DFT results

zinc-blende InP
functional: PET-OMat-S (machine-learned potential)
mean atomic volume: 26.5 Å³/atom
lab value: volume = 25.03 Å³/atom (diffraction)

MnFe3 in C2/m, (001) in-plane biaxial strain of -1%
functional: GGA-PBE
remark: doubtful
mean atomic volume: 10.9 Å³/atom

GeSi3 in P21/m, at 4.5 GPa
functional: PET-OMat-S (machine-learned potential)
mean atomic volume: 20.1 Å³/atom

Ga2AlP3 in R3
functional: PET-OMat-S (machine-learned potential)
mean atomic volume: 20.9 Å³/atom

cubic perovskite AlBiO3 in Pm-3m, under an applied pressure of 5 GPa
functional: PET-OMat-S+D3(BJ) (machine-learned potential)
mean atomic volume: 10.4 Å³/atom

HfTeF2 in P4/mmm
functional: GGA-PBEsol
mean atomic volume: 23.0 Å³/atom

D03-ordered Fe3Al
functional: LDA
mean atomic volume: 10.9 Å³/atom

BaCaTi2O6 in P4mm
functional: r2SCAN+rVV10
mean atomic volume: 12.2 Å³/atom

TiZr2O6 in Immm, under an applied pressure of 5 GPa
functional: LDA
mean atomic volume: 9.9 Å³/atom

YSc2P3 in P4/mmm
functional: BLYP
mean atomic volume: 21.2 Å³/atom

eta-AuSn4 in Ccce, -1.2% biaxial strain in the (100) plane
functional: PET-MAD-S 1.6 (machine-learned potential)
mean atomic volume: 25.3 Å³/atom
lab value: unstrained AuSn4 (Aea2): volume = 24.84 Å³/atom (diffraction)

Hg6ZnSeTe6 in R3m, (0001) in-plane biaxial strain of -1%
functional: Stillinger-Weber (force field)
mean atomic volume: 31.7 Å³/atom

ScInAl2N4 in Pm
functional: PET-MAD-S 1.6 (machine-learned potential)
mean atomic volume: 12.6 Å³/atom

InGaSb2 in P3m1
functional: GGA-PBE
mean atomic volume: 33.3 Å³/atom

Si5Ge3Sn2 in R3m, (0001) in-plane biaxial strain of +0.75%
functional: PET-OMat-S (machine-learned potential)
mean atomic volume: 24.5 Å³/atom

LiGaAsCl in I212121, -1% biaxial strain in the (010) plane
functional: RPBE
mean atomic volume: 25.2 Å³/atom

Ge3Si3N8 in R3, (0001) in-plane biaxial strain of -3%
functional: MACE-MPA-0+D3(BJ) (machine-learned potential)
mean atomic volume: 10.1 Å³/atom

Pt2LiZn in P4/mmm
functional: GGA-PBE
mean atomic volume: 13.7 Å³/atom

RbKZn2F6 in P4/mmm
functional: SevenNet-l3i5 (machine-learned potential)
mean atomic volume: 14.4 Å³/atom

orthorhombic tridymite (SiO2) in C2221, (100) in-plane biaxial strain of -2.4%
functional: PET-OMat-S (machine-learned potential)
mean atomic volume: 14.8 Å³/atom
lab value: unstrained SiO2 (C2221): volume = 15.08 Å³/atom (diffraction)

vacancy-ordered double perovskite Cs2PbCl6 in Fm-3m, +0.75% uniaxial strain along [111]
functional: MACE-MPA-0 (machine-learned potential)
mean atomic volume: 36.6 Å³/atom
lab value: unstrained Cs2PbCl6 (Fm-3m): volume = 31.38 Å³/atom (diffraction)

MgSnN2 in R3m, +1% uniaxial strain along [0001]
functional: GGA-PBE
mean atomic volume: 14.6 Å³/atom

NbTa2ReS8 in P3m1
functional: rev-vdW-DF2
mean atomic volume: 18.9 Å³/atom

BiSe in Fm-3m, at 3 GPa
functional: PET-OMat-S (machine-learned potential)
mean atomic volume: 28.2 Å³/atom
lab value: BiSe (Fm-3m) at ambient pressure: volume = 26.87 Å³/atom (diffraction)